Computed values

When CsCl-type AgBr is calculated with r2SCAN meta-GGA, the volume per atom is 23 Å³/atom. As measured, AgBr (Fm-3m) has a volume of 24.04 Å³/atom (diffraction).
We ran r2SCAN meta-GGA on vacancy-ordered double perovskite Cs2HfBr6 (Fm-3m) and found that its volume per atom is 37 Å³/atom.
We ran r2SCANh on tetragonal BaMnZnP2 (I-4m2) and found that its volume per atom is 22 Å³/atom.
When orthorhombic Sb2O3 (Ama2) is calculated with r2SCAN+rVV10, the volume per atom is 18 Å³/atom. In experiments on Sb2O3 (Fd-3m), the volume is 17.34 Å³/atom (diffraction).